Computed values

compound & space group & case & method & cell volume per atom [Å³/atom] & lab value \\
\hline
SnTi$_2$ & P6$_3$/mmc & - & DFT-PBEsol & 17.6 & volume 17.81 Å³/atom (diffraction) \\
W2Ta3 & Fmmm & - & DFT (r2SCAN) & 17.1 & - \\
TiHfPbMgO$_6$ & Amm2 & at 6 GPa & PET-OMat-S (machine-learned potential) & 13.4 & - \\
PbSi$_3$C$_4$ & Amm2 & - & DFT-PBEsol & 12.1 & - \\